DFT results

Crystal  Symmetry  System  Functional  Remark  Theoretical band gap [eV]  experiment
CuAgAl2O4  I-4  -  vdW-DF2  -  0.00  -
ordered In0.75Ga0.25P0.5As0.5  No. 38  +3.38% [100]/[010] shear strain  RS-DDH  -  0.56  -
ordered MgS0.5Te0.5  No. 160  -  r2SCANh  -  2.57  -
ZrMoSn2S8  No. 12  -  HSE12s+SOC  doubtful  0.38  -
ordered ZnS0.25Se0.5Te0.25  No. 25  +3.6% [100]/[010] shear strain  HSE  -  1.98  -
zinc fluorotitanate  No. 12  -  DD-RSH-CAM  -  11.17  -
BaMgZn  No. 129  same cell size and shape as BaMgAu  HSE  -  0.00  -
gallium antimonate  No. 13  -  HSE  -  3.27  -
La4Cu2AuGe  Pmm2  -  GGA-PBEsol  -  0.00  -
HfFeGa5  No. 123  -  LDA (VWN)  -  0.00  -
rock-salt cadmium monoxide  -  -  N12-SX  -  0.88  band gap = 0.84 eV (100 K, thermoreflectance)
ordered In0.25Ga0.5Al0.25  No. 47  -  HSE  -  0.00  -